{"compound": "ordered Cd0.2Zn0.8Se(100)", "space_group": "No. 119", "system": "slab thickness = 8.2 Å", "method": "LDA", "calculated band gap [eV]": 1.71, "lab value": "Cd0.2Zn0.8Se (alloy, zincblende, F-43m): band gap = 2.37 eV (film, 300 K, spectroscopic ellipsometry)"}
{"compound": "Al2As3Ga(11-20)", "space_group": "No. 156", "system": "slab thickness = 6.0 Å", "method": "PBE0@PBE", "calculated band gap [eV]": 1.65}
{"compound": "molybdenum diphosphide(100)", "space_group": "No. 12", "system": "slab thickness = 11.1 Å", "method": "GGA-PBEsol", "calculated band gap [eV]": 0.00, "lab value": "bulk MoP2 (orthorhombic Cmc21): band gap = 0 eV (metallic, no gap)"}
{"compound": "ordered Ge0.5Si0.5O2(100)", "space_group": "No. 12", "system": "slab thickness = 13.1 Å", "method": "HSE06@PBE", "calculated band gap [eV]": 2.12}